Crystal, Symmetry, System, experiment, Functional, Result
SrB₂O₃F₂, P2₁, -, -, hybrid DFT (HSE06), volume 10.0 Å³ per atom
Ni₃Eu₂Si₅, Ibam, -, -, DFT-PBE, density 6.55 g/cm³; energy above competing phases -24 meV/atom; cohesive energy 4.78 eV/atom; states at Fermi level 0.68 per eV per atom
AgBaRbC₄, I4mm, -, -, DFT (r2SCAN), formation energy 0.21 eV per atom
Mg₂BaF₆, Fm-3m, -, -, hybrid DFT (HSE06), theoretical least direct gap 9.59 eV; density 3.94 g/cm³; energy above competing phases 27 meV/atom
ZnLi₂SiSe₄, Pc, -, -, HSE06 with spin-orbit coupling, band gap with spin-orbit coupling in HSE06 3.68 eV; spin splitting at the valence edge in HSE06 1 meV; Rashba coefficient of the valence edge in HSE06 0.10 eV Å; share of the valence edge's spins on one axis in HSE06 100 %; overall share of the valence edge's spins on one axis in HSE06 100 %; spin splitting at the conduction edge in HSE06 10 meV
RuCr₃Li₂O₈, P4₃32, -, -, r²SCAN+U, volume 10.3 Å³ per atom
KFeCl4, P21/m, -, -, r²SCAN+U+rVV10, density 2.35 g/cm³; energy above competing phases 13 meV/atom
ScReZn, R3m, -, -, DFT (r2SCAN), volume 17.0 Å³ per atom
Sr2CdAs2, Cmc21, -, -, DFT (r2SCAN), theoretical band gap 0.97 eV
WNiSi, Imma, -, -, DFT (r2SCAN), volume 12.1 Å³ per atom
NaB₅C, P4/mmm, -, -, DFT (r2SCAN), formation energy -0.14 eV per atom
Rh₄LuB₄, P4₂/nmc, -, -, DFT-PBE, density 10.00 g/cm³; energy above competing phases 16 meV/atom; cohesive energy 6.35 eV/atom; states at Fermi level 0.47 per eV per atom
alpha-eucryptite (LiAlSiO4), R3, -, volume = 11.38 Å³/atom (diffraction), DFT (r2SCAN), volume 11.2 Å³ per atom
URuSi, Pnma, no spin, -, DFT (r2SCAN), shear modulus 58.8 GPa; Young's modulus 160 GPa
LiSi₄C₂N₃, Cmc2₁, -, -, DFT (r2SCAN), volume 9.9 Å³ per atom
VNaF₃, Fdd2, -, -, r²SCAN+rVV10, volume 13.3 Å³ per atom